Within MACE-MPA-0 (machine-learned potential), HgZnSeS in R3m (2/2 SL) is found to have a mean atomic volume of 25 Å3/atom. Mg$_2$Zn$_2$SSe$_2$Te in P$\bar{4}$2$_1$m (2/2 SL) was studied in MACE-MPA-0 (machine-learned potential), where its mean atomic volume equals 26 Å3/atom. Within PET-OMat-S (machine-learned potential), FeCoPdNi in Pmmm is found to have a mean atomic volume of 12 Å3/atom. Within GGA-PBE, Li$_2$TaNbO$_6$ in R3 (1/1 SL) is found to have a mean atomic volume of 11 Å3/atom. dhcp palladium was studied in GGA-PBE, where its mean atomic volume equals 15 Å3/atom. In the lab, Pd (Fm-3m) shows a volume of 14.75 Å³/atom (diffraction). Within WC, Ba$_4$BiSb in P4/mmm (2/2 SL) is found to have a mean atomic volume of 42 Å3/atom. Within GGA-PBE, Ta$_2$NbVC$_2$ in P3m1 (1/1 SL) is found to have a mean atomic volume of 13 Å3/atom. Within MACE-MPA-0 (machine-learned potential), NiPd in P4/nmm (4/4 SL) is found to have a mean atomic volume of 13 Å3/atom.